Simulation summary

[r²SCAN] AgCdLaP2 (P3m1): mean electron effective mass = 0.43 electron masses
[HISS] diiron silicide (P-3m1), +0.5% (0001) biaxial strain: calculated band gap = 0.00 eV
[DFT-LDA] AsAuBaSr (F-43m): volume = 27.6 Å³ per atom
[LDA+U] copper(I) tetrachloroaluminate (I-4) (remark: without LO-TO splitting): highest zone-center phonon frequency = 477 cm⁻¹
[GGA-PBEsol] Re3Sn (Pm-3n): density of states within about 0.2 eV of the Fermi level = 1.013 states/eV per atom
[r²SCAN] two-layer pseudowollastonite (calcium metasilicate), +1% (001) biaxial strain: volume = 13.3 Å³ per atom [expt.: unstrained CaSiO3 (C2/c): volume = 13.27 Å³/atom (diffraction)]
[BEEF-vdW] O10TaV3 (P1): volume = 11.3 Å³ per atom
[HSE] SnSi3 (P3m1), +0.75% biaxial strain in the (0001) plane (remark: doubtful): calculated smallest direct gap = 0.600 eV
[GGA-PBEsol] BaHP (R3m): hole mass (harmonic mean over directions) = 0.323 m_e, shear modulus (Hill average) = 19.40 GPa, Young's modulus (Hill average) = 49.26 GPa, elastic constant C11 = 67.10 GPa, elastic constant C12 = 24.72 GPa
[HSE] Ag2BaSn (R-3m): lowest optical phonon at the zone centre (negative if imaginary) = 32.74 cm⁻¹
[GGA-PBEsol] Zr2Al (I4/mcm): density of states within about 0.2 eV of the Fermi level = 1.113 states/eV per atom
[B3LYP] barium peroxide (Cmcm): calculated smallest direct gap = 4.647 eV
[r²SCAN] IrNi (R-3m): density of states within about 0.2 eV of the Fermi level = 1.304 states/eV per atom, mean Fermi velocity = 4.007 10⁵ m/s, Drude plasma energy (mean over directions) = 7.781 eV, Drude plasma energy (in the basal plane) = 7.846 eV, Drude plasma energy (along c) = 7.649 eV, resistivity times mean free path, ρλ (mean over directions) = 4.309 10⁻¹⁶ Ω m²
[DSH] Mg4Nb2O9 (P6_3/m): calculated band gap = 7.07 eV
[r²SCAN] TiTaVRh (F-43m): volume = 15.1 Å³ per atom
[r²SCAN] CuRhTa4 (Cmmm) (remark: without LO-TO splitting): highest zone-center phonon frequency = 179 cm⁻¹
[GGA-PBEsol] Co2Ta (P-1): calculated band gap = 0.00 eV
[GGA-PBEsol] Br2CdCl4CsIn (C2): bulk modulus = 15 GPa
[GGA-PBEsol] TiPdNiGa (F-43m): elastic constant C44 = 73.40 GPa, Poisson's ratio (Hill average) = 0.420
[DSH] ordered Cd0.5Zn0.5Se (Cm): calculated band gap = 2.29 eV [expt.: Cd0.5Zn0.5Se (alloy, F-43m): band gap = 2.1 eV (experimental value quoted from Adachi's 2009 compilation)]
[GGA-PBEsol] AuCu3Sc4 (P4/mmm): bulk modulus = 103 GPa
[GGA-PBEsol] AlAsGa2Sb2 (P3m1), under uniaxial strain of +0.75% in the [0001] direction: density of states within about 0.2 eV of the Fermi level = 0.036 states/eV per atom, energy relative to the unstrained cell = 0.475 meV/atom, uniaxial stress, positive in tension = 0.760 GPa
[r²SCAN] AgCu2Zn (P4/mmm), at the lattice parameters of Pd2AgZn: lowest optical phonon at the zone centre (negative if imaginary) = 84.12 cm⁻¹
[evGW0@PBEsol] Ca4O12PbZr3 (Im-3m): calculated smallest direct gap = 4.318 eV